Computed values

We ran r²SCAN+D3(BJ) on Sb5Se4 (I4/m) and found that its DOS near E_F (about ±0.2 eV) is 0.322 states/eV per atom.
We ran HSE06 on TiNb2WC4 (R3m) and found that its ΔH_f is -0.58 eV atom⁻¹.
We ran PBEsol on CdSrGeSe4 (Ama2) and found that its average electron effective mass is 0.43 mₑ.
When SnVTa2Se8 (P3m1) (-2% [11-20] uniaxial strain) is calculated with PBEsol+DMFT, the maximum PM-phase persistent d-shell moment is 1.213 Bohr magnetons, the maximum equal-time d-shell moment is 2.132 Bohr magnetons and the quasiparticle mass enhancement factor m*/m_b is 1.719.
We ran PBEsol on AlBaGeH (P3m1) (remark: doubtful) and found that its ε(0) is 20.4.
We ran HSE06 on delafossite CoPtO2 (-2% [1-100] uniaxial strain) and found that its average volume per atom is 10.1 Å3/atom.
We ran PBEsol on Co7Sn (Fm-3m) and found that its magnetic moment per atom is 1.26 Bohr magnetons per atom.
We ran PBEsol on RhMgF6 (P-3) (remark: doubtful) and found that its average volume per atom is 12.4 Å3/atom.
When W2SnO8 (P-3m1) is calculated with MACE-MPA-0+D3(BJ) (machine-learned potential), the lowest q = 0 optical phonon frequency ν_opt (minus sign if imaginary) is -33.68 cm⁻¹.
We ran r2SCAN on Ta3MoN2 (P3m1) and found that its ΔH_f is -0.70 eV atom⁻¹.
When VNbTaO6 (Cm) (collinear up-up-down state) is calculated with r2SCAN, the maximum local spin moment is 2.079 Bohr magnetons and the E − E(FM start) is 4.913 meV per V atom.
We ran LDA on ZrSc4S (C2/c) (external pressure of 0.5 GPa) and found that its DOS near E_F (about ±0.4 eV) is 1.093 states/eV per atom.
We ran BEEF-vdW on CoPt2Pd5 (I4/mmm) (spins alternating (110) planes) and found that its DOS near E_F (about ±0.4 eV) is 1.510 states/eV per atom and its maximum local spin moment is 2.157 Bohr magnetons.
We ran TM on MoWTa6 (I4/mmm) (biaxially strained by -0.5% in the (110) plane) and found that its DOS near E_F (about ±0.2 eV) is 1.093 states/eV per atom.
When CsCl-type AlIr (+0.75% [001] uniaxial strain) is calculated with r2SCAN, the E_strain is 0.769 meV per atom and the σ (uniaxial, tension positive) is 2.034 GPa.
When BiMn2Na3O6 (C2) (+2.25% equibiaxial strain in (001), other strain components zero) is calculated with PBEsol (remark: doubtful), the harmonic mean of the directional hole effective masses is 1.745 mₑ.
When L12 Pd3Fe (external pressure of 5 GPa) is calculated with r2SCAN, the average volume per atom is 14.0 Å3/atom.
When Hg2Ba (Imma) is calculated with r2SCAN, the elastic Debye temperature θ_D is 97.19 K.
We ran PBEsol on Mg4CdS2Se3 (I-4m2) and found that its theoretical density is 3.388 g/cm^3, its mean distance to the closest neighbouring atom is 2.511 Å, its lattice parameter a is 4.154 Å, its cell length c is 29.01 Å and its average Mg-site bond length (4 nearest neighbors) is 2.513 Å.
When Al13C2 (R-3m) is calculated with PET-MAD-S 1.6 (machine-learned potential), the arithmetic mean of the Voigt and Reuss shear moduli is 29.45 GPa, the aggregate Young's modulus Y (VRH) is 77.36 GPa, the elastic stiffness coefficient c11 is 103.5 GPa, the elastic stiffness coefficient c12 is 48.71 GPa, the elastic stiffness coefficient c13 is 45.51 GPa and the elastic stiffness coefficient c33 is 138.9 GPa.
When Ga2InSb3As6 (P3m1) is calculated with rev-vdW-DF2, the calculated band-gap energy is 0.00 eV.
When Sr2LaTaO6 (C2/m) (-3% biaxial strain in the (001) plane) is calculated with r2SCAN, the average volume per atom is 14.8 Å3/atom.
We ran HISS on AlB2-type MnB2 (strained +1.12% in shear between [1-100] and [0001]) and found that its DOS near E_F (about ±0.4 eV) is 0.067 states/eV per atom.
When NaLaSeSO8 (P3m1) (cell parameters taken from LaAgSeSO8) is calculated with r2SCAN (remark: doubtful), the harmonic mean of the directional hole effective masses is 2.565 mₑ.
We ran r2SCAN on orthorhombic ZrSrO3 (Pnma) (biaxially strained by +1% in the (100) plane) and found that its calculated band-gap energy is 4.20 eV.
When Cd2Zn2Se3Te (C2) (-1% biaxial strain in the (001) plane) is calculated with B1WC, the calculated band-gap energy is 1.62 eV.
Measurements on unstrained CH2ClI (Pna21) find a volume of 20.71 Å³/atom (180 K, diffraction). When CH2ClI (Pna21) (biaxially strained by -0.5% in the (001) plane) is calculated with PET-OMat-S+D3(BJ) (machine-learned potential), the average volume per atom is 19.2 Å3/atom.
We ran r2SCAN on Li4NiN2 (Immm) (remark: not the ground state) and found that its magnetic moment per atom is 0.29 Bohr magnetons per atom.
We ran PBEsol on Al2Cr3NbC2 (P3m1) and found that its average volume per atom is 11.7 Å3/atom.
When TaLiS3 (Pnma) is calculated with MACE-MPA-0+D3(BJ) (machine-learned potential), the incompressibility is 50 GPa.
We ran r2SCAN on ψ-In2Au3 and found that its average volume per atom is 21.3 Å3/atom.
When Mg2Y3Sn (P-3m1) (-2.4% biaxial strain in the (0001) plane) is calculated with r2SCAN, the lattice parameter a is 5.193 Å, the cell length c is 6.591 Å, the theoretical density is 4.683 g/cm^3, the mean distance to the closest neighbouring atom is 3.160 Å, the minimum first-shell distance around Y is 3.142 Å and the largest Y–ligand distance in the first coordination shell is 3.741 Å.